Calculated properties

1. CuCd(SeO3)2 (P21/c): DFT-PBE volume per atom 16.1 A^3/atom [measured: volume 14.13 Å³/atom (293 K, diffraction)]